{"compound": "antiperovskite Y3TlC", "space_group": "#221", "method": "r2SCAN, from the Fermi surface", "average plasma frequency [eV]": 0.59}
{"compound": "C49 HfSi2", "space_group": "Cmcm", "lab value": "plasma energy = 1.5 eV (Drude parameters from optical data collated by Nava et al.)", "method": "r2SCAN, from the Fermi surface", "average plasma frequency [eV]": 3.92}
{"compound": "rhombohedral N6 Sc8 Zr1", "space_group": "#148", "method": "r2SCAN, from the Fermi surface", "average plasma frequency [eV]": 3.15}
{"compound": "orthorhombic Ga1 Pd1 Y1", "space_group": "#62", "method": "PBEsol, from the Fermi surface", "average plasma frequency [eV]": 3.71}
{"compound": "hexagonal Ir1 Ni1 Zr1", "space_group": "#194", "method": "r2SCAN, from the Fermi surface", "average plasma frequency [eV]": 4.42}
{"compound": "orthorhombic Na1 Pb4 S5", "space_group": "#71", "method": "r2SCAN+rVV10, from the Fermi surface", "average plasma frequency [eV]": 2.49}
{"compound": "L12 Zr3In", "method": "r2SCAN, from the Fermi surface", "average plasma frequency [eV]": 3.81}
{"compound": "tetragonal N4 Sc1 Ti3", "space_group": "#139", "lab value": "Ti0.75Sc0.25N (alloy, Fm-3m): plasma energy = 6.7 eV (film, spectroscopic ellipsometry)", "method": "r2SCAN, from the Fermi surface", "average plasma frequency [eV]": 6.09}
{"compound": "hexagonal As1 Sc2 Se1", "space_group": "#194", "method": "r2SCAN, from the Fermi surface", "average plasma frequency [eV]": 3.59}
{"compound": "orthorhombic Ga2 Lu1 Ni1", "space_group": "#63", "method": "r2SCAN, from the Fermi surface", "average plasma frequency [eV]": 4.23}
{"compound": "tetragonal B1 Ni2", "space_group": "#140", "method": "r2SCAN, from the Fermi surface", "average plasma frequency [eV]": 5.08}
{"compound": "monoclinic As2 Bi2 K5", "space_group": "#12", "method": "r2SCAN+rVV10, from the Fermi surface", "average plasma frequency [eV]": 1.18}
{"compound": "monoclinic Se3 Ta2", "space_group": "#11", "method": "r2SCAN, from the Fermi surface", "average plasma frequency [eV]": 2.03}
{"compound": "Ca4GaSi3", "space_group": "Pmm2", "method": "r2SCAN, from the Fermi surface", "average plasma frequency [eV]": 2.46}
{"compound": "CaAu4Ge2", "space_group": "C2/m", "method": "r2SCAN, from the Fermi surface", "average plasma frequency [eV]": 4.14}
{"compound": "orthorhombic Ba4 Nb14 O23", "space_group": "#65", "method": "r2SCAN, from the Fermi surface", "average plasma frequency [eV]": 1.96}
{"compound": "tetragonal Ni2 Se1", "space_group": "#129", "method": "r2SCAN, from the Fermi surface", "average plasma frequency [eV]": 4.51}
{"compound": "monoclinic Cd3 Li6 Tl1", "space_group": "#11", "method": "r2SCAN, from the Fermi surface", "average plasma frequency [eV]": 5.04}
{"compound": "D023 ZrAl3", "space_group": "#139", "method": "r2SCAN, from the Fermi surface", "average plasma frequency [eV]": 4.45}
{"compound": "Zr2AsSe", "space_group": "R3m", "method": "r2SCAN, from the Fermi surface", "average plasma frequency [eV]": 3.89}
{"compound": "orthorhombic Hf3 N1 Sn1", "space_group": "#63", "method": "r2SCAN, from the Fermi surface", "average plasma frequency [eV]": 3.48}
{"compound": "hexagonal Rh2 Si1 Y1", "space_group": "#194", "method": "r2SCAN, from the Fermi surface", "average plasma frequency [eV]": 3.11}
{"compound": "MAX-phase Zr2InN", "method": "r2SCAN, from the Fermi surface", "average plasma frequency [eV]": 3.70}
{"compound": "orthorhombic Ir1 Sr3", "space_group": "#62", "method": "r2SCAN, from the Fermi surface", "average plasma frequency [eV]": 2.14}
{"compound": "orthorhombic Li6 Sr5", "space_group": "#65", "method": "r2SCAN, from the Fermi surface", "average plasma frequency [eV]": 3.76}
{"compound": "Ti6IrGa", "space_group": "Pm-3", "method": "a sum over the Fermi surface (r2SCAN on LDA's structure, without spin-orbit coupling)", "average plasma frequency [eV]": 3.14, "minimum plasma frequency over all directions [eV]": 3.14, "maximum plasma frequency over all directions [eV]": 3.14, "Drude plasma frequency for E ∥ a [eV]": 3.14, "plasma energy along the b direction [eV]": 3.14, "plasma frequency for light polarized along c [eV]": 3.14}
{"compound": "orthorhombic Ti1 W3", "space_group": "#71", "method": "r2SCAN, from the Fermi surface", "average plasma frequency [eV]": 5.71}
{"compound": "trigonal Li1 Sb4 Te7", "space_group": "#164", "method": "r2SCAN, from the Fermi surface", "average plasma frequency [eV]": 1.83}
{"compound": "tetragonal In1 Se4 Y5", "space_group": "#87", "method": "r2SCAN+rVV10, from the Fermi surface", "average plasma frequency [eV]": 3.63}
{"compound": "tetragonal Al11 Se16", "space_group": "#115", "method": "r2SCAN, from the Fermi surface", "average plasma frequency [eV]": 2.24}
{"compound": "monoclinic Pd3 Se4", "space_group": "#12", "method": "r2SCAN, from the Fermi surface", "average plasma frequency [eV]": 2.60}
{"compound": "rhombohedral Hf1 N4 Zr3", "space_group": "#166", "method": "r2SCAN, from the Fermi surface", "average plasma frequency [eV]": 7.91}